When AlGaO3 (alloy, R-3c) is measured, the band gap is 6.45 eV (film, XPS energy-loss onset). Calculations on the (11-20) surface of AlGaO3 (#161) (thickness t = 4.9 Å) with PBE+D4 yield a calculated smallest direct gap of 2.182 eV. Calculations on Ba substituting for Sr in SrAu2O4 (I41/a) (1 in 4) with HSE06@PBE yield a calculated widest gap near the Fermi level of 3.076 eV and a calculated gap between filled and empty levels of 3.076 eV.